Simulation summary

* CdCl2-type NiCl2 in R-3m: B3LYP (remark: it relaxed far from the starting structure) ε∞ 2.61
* γ-CuI in F-43m: RPBE ε∞ 6.02 [experimental value: electronic permittivity 5.5 (zincblende)]
* B1 MgS: r²SCAN+D3 ε∞ 4.91 [experimental value: electronic permittivity 5.11 (rock-salt)]
* alpha-BiB3O6 in C2, on the r2SCAN+D4 structure: DFT (r2SCAN) ε∞ 3.39 [experimental value: electronic permittivity 3.3 (monoclinic, single crystal, along c, 300 K, polarized IR reflectivity)]
* CuN3 in I41/a: DFT (r2SCAN) ε∞ 5.46
* ZnSnSb2 in I-42d, on the r2SCAN+rVV10 structure: r²SCAN+rVV10 with independent particles and G0W0's gap ε∞ 16.2
* Sr(NO3)2 in Pa-3: RPBE ε∞ 2.34 [experimental value: electronic permittivity 2.46]
* YAG (Y3Al5O12): HSEsol ε∞ 3.32 [experimental value: electronic permittivity 3.5 (garnet)]
* Li2GeO3 in Cmc21: hybrid DFT (HSE06) ε∞ 2.76
* orthoferrite YbFeO3: HSEsol ε∞ 5.13
* Ba2TiGe2O8 in Cmm2: DFT-PBE ε∞ 3.46
* InBr in Cmcm: revPBE+D3 ε∞ 7.73 [experimental value: electronic permittivity 6.5]
* zabuyelite (Li2CO3) in C2/c, on the r2SCAN+rVV10 structure: DFT (r2SCAN) ε∞ 2.36
* Sr5Nb4O15 in P-3c1: r²SCAN0 ε∞ 4.03
* NdAlO3 in R-3c: revPBE+D3 ε∞ 4.55
* monoclinic Al2Mo3O12: hybrid DFT (HSE06) ε∞ 2.89
* rock-salt LiBr, after r2SCAN+rVV10 structural relaxation: DFT (r2SCAN) ε∞ 3.25 [experimental value: electronic permittivity 3.16 (NaCl structure, 290 K)]
* La2 Mg1 O6 Ti1 in P21/c, #14, r2SCAN-optimized structure: r²SCAN with independent particles and HSE06's gap ε∞ 4.45
* wurtzite CdS in P63mc: hybrid DFT (HSE06) ε∞ 5.09 [experimental value: electronic permittivity 5.4 (wurtzite)]
* fluorite CdF2 in Fm-3m, on the r2SCAN structure: r²SCAN with independent particles and G0W0's gap ε∞ 2.40 [experimental value: electronic permittivity 2.4]
* Ba2TbNbO6 in I4/m: HSEsol ε∞ 4.28
* cubic CoO in Fm-3m, #225, DFT+U geometry obtained with the r2SCAN functional: r²SCAN+U with independent particles and HSE06's gap ε∞ 4.63 [experimental value: electronic permittivity 5.3 (295 K)]
* alpha-NbO2 in I41/a: r²SCAN+D3 ε∞ 9.83 [experimental value: electronic permittivity 7.4 (low-temperature tetragonal, along c, 298 K, IR reflectance oscillator fit)]
* cubic ZnSe, r2SCAN-optimized structure: r²SCAN with independent particles and r²SCAN's gap ε∞ 6.55 [experimental value: electronic permittivity 5.9]